Computed values

compound, symmetry, case, theory, remark, result, measured
monoclinic ordered InGa₀.₅Al₀.₅O₃, Cm, -, MACE-MPA-0+D3(BJ) (machine-learned potential), -, lowest optical-branch frequency at the BZ center (negative for an imaginary mode) 59.50 cm⁻¹, -
graphite (C), P6₃/mmc, biaxially strained by +1% in the (0001) plane, rev-vdW-DF2, -, strain-induced change in total energy 6.496 meV/atom; mean in-plane normal stress in the tension-positive convention 11.86 GPa, -
hexagonal Hf₄AlGeC₂, P6̄m2, -, LDA, -, ρ_calc 11.17 g/cm³; average nearest-neighbor distance ⟨dNN⟩ 2.400 Å; unit cell dimension a 3.231 Å; unit-cell parameter c 13.77 Å; average of the 3 shortest interatomic distances from the Hf site 2.237 Å, -
orthorhombic CdAs, Pbca, -, HSE06@PBE, -, theoretical energy band gap 0.59 eV, -
trigonal ordered Hf₀.₅Ti₀.₅N, P3m1, uniaxially strained by +1% along [11̄00], PBEsol, -, ⟨ε⊥⟩ -0.244 %, -
tetragonal SrGdCuO₄, I4mm, -, PBEsol, -, density of states N(E) averaged over approximately EF ± 0.2 eV 0.270 states/eV per atom; spin polarization around the Fermi energy 0.46 %; max. atomic spin moment ms 6.781 μ_B, -
cubic Co₃S₄, Fd3̄m, biaxially strained by +1.5% in the (001) plane, RPBE, -, density of states N(E) averaged over approximately EF ± 0.4 eV 0.693 states/eV per atom, -
trigonal ordered WS₁.₅Se₀.₅, P3m1, -, r2SCAN0, -, theoretical energy band gap 2.11 eV, -
tetragonal PtMn, P4/mmm, "uniaxially strained by +3% along [001], zero transverse strain", PBEsol, -, theoretical energy band gap 0.00 eV, "unstrained PtMn (P4/mmm): band gap 0 eV (metallic, no gap)"
Ba3Sr2V4O15, P-3m1, -, PBE+U, -, mean atomic volume 13.1 Å³ per atom, -
tetragonal Zr₃Si₂, P4/mbm, at the lattice parameters of La₃Si₂, r²SCAN, -, density of states N(E) averaged over approximately EF ± 0.2 eV 1.110 states/eV per atom, -
triclinic V₂O₅, P1̄, "ε_biax = +3% in the (100) plane, all other strains zero", PET-MAD-S 1.6+D3(BJ) (machine-learned potential), -, strain-induced change in total energy 21.27 meV/atom; mean in-plane normal stress in the tension-positive convention 8.418 GPa, -
trigonal Zn₃SeTe₂, P3m1, biaxially strained by +2% in the (0001) plane, r²SCAN, -, theoretical energy band gap 1.18 eV, -
β-Y2Si2O7, C2/m, -, r²SCAN, doubtful: the differences between the cells may be largely numerical noise or rounding, mh* (harmonic average over directions) 2.646 m_0, -
trigonal ScIn₃Al₂N₆, P3m1, uniaxially strained by +4.5% along [0001], PBEsol, -, ⟨ε⊥⟩ -1.159 %, -
cubic ordered Mg₀.₅Cd₀.₅Ag, Fm3̄m, -, PET-OMat-S (machine-learned potential), -, bulk modulus B 68 GPa, -
Heusler Ni2MnSn, Fm-3m, -2.25% biaxial strain in the (111) plane, revTPSS, -, density of states N(E) averaged over approximately EF ± 0.2 eV 0.595 states/eV per atom; ⟨vF⟩ 4.767 10⁵ m/s; spin polarization around the Fermi energy -26.50 %; max. atomic spin moment ms 3.477 μ_B, -
perovskite RbMnF₃, -, biaxially strained by -4.5% in the (001) plane, mBJ, -, magnetization M 0.00 μB per atom, -
cubic Laves phase ZrFe₂, -, -, RPBE, -, density of states N(E) averaged over approximately EF ± 0.2 eV 0.744 states/eV per atom; spin polarization around the Fermi energy -16.42 %; max. atomic spin moment ms 1.857 μ_B, "ordered moment 2.11 μB (single crystal, for Fe, 4.2 K, polarized and unpolarized neutron diffraction)"
monoclinic Sn₂PbSi, P2₁/m, -, r²SCAN, -, average of the 4 shortest interatomic distances from the Pb site 2.840 Å, -
triclinic ordered Zn₀.₂₅Cd₀.₇₅S₀.₇₅Se₀.₂₅, P1, "P1 chemical order, 46% hetero-pairs", HSE06@PBE, -, theoretical energy band gap 1.99 eV, -
Hf2RuNi, Immm, -, PET-OMat-S (machine-learned potential), -, Voigt–Reuss–Hill shear modulus 53.17 GPa; polycrystalline Young's modulus (Hill) 144.3 GPa; max. Γ phonon freq. (computed cell) 192.6 cm⁻¹; energy relative to the ordered P4/mmm structure 8.030 meV/atom; Poisson's ratio (Hill) 0.357; longitudinal wave velocity of the polycrystalline aggregate 4.298 km s⁻¹, -
orthorhombic LiInHf₂O₆, Pmm2, at p = 3 GPa, HSE06@PBE, -, theoretical minimum direct band gap 3.944 eV, -
monoclinic ordered PbSe₀.₅Te₀.₅, Pm, -, r²SCAN, -, shortest center-to-vertex distance in the Se coordination polyhedron 3.025 Å; longest Se bond length in the first coordination shell 3.262 Å, -